Simulation summary

Compound; Symmetry; Case; Theory; Remark; Result; measured
rhombohedral ZrHf₂S₆; R3̄; +2% biaxial strain in the (0001) plane; SevenNet-0+D3(BJ) (machine-learned potential); -; average volume per atom 22 Å3/atom; -
tetragonal Ti₂YCsO₆; P4/mmm; at 7.5 GPa; PBE; -; calculated Eg 1.5 eV; -
trigonal AlGaBN₃; P3m1; -; GW (G₀W₀@PBE); -; calculated smallest direct gap 4.550 eV; -
Ni; Im-3m; -; SevenNet-0 (machine-learned potential); -; E − E_fcc 72.81 meV/atom; -
trigonal HgS; P3₁21; at 2 GPa; optB88-vdW; -; electronic density of states near the Fermi level (within about 0.2 eV) 0.412 states/eV per atom; -
YCuCoP2; I-4m2; -3% uniaxial strain along [001]; rSCAN; -; electronic density of states near the Fermi level (within about 0.2 eV) 0.332 states/eV per atom; -
tetragonal WTeO₆; P4/mmm; -; PET-OMat-S (machine-learned potential); -; elastic stiffness c44 76.53 GPa; -
SiC; P-6m2; +3.6% biaxial strain in the (0001) plane, other dimensions held; r2SCAN+rVV10; doubtful; orientationally averaged effective hole mass (harmonic average) 0.735 m_0; unstrained SiC (phase not stated): hole mass = 1 m_e
Sr2GeVO6; P-3m1; -; PBEsol; -; average volume per atom 13 Å3/atom; -
trigonal In₃PAs₂; P3m1; P3m1 order with 33% unlike pairs; PBE; doubtful: it includes the strain energy of another functional's geometry; energy relative to the ordered P63mc structure -0.016 meV/atom; -
tetragonal SnSi₉; I4̄m2; -; HSEsol; -; calculated Eg 0.8 eV; -
hexagonal LaCl₃; -; +3.6% biaxial strain in the (0001) plane, other dimensions held; HSE06@PBE; -; calculated smallest direct gap 6.255 eV; unstrained LaCl3 (P63/m): optical gap = 6.53 eV (10 K, luminescence excitation spectrum)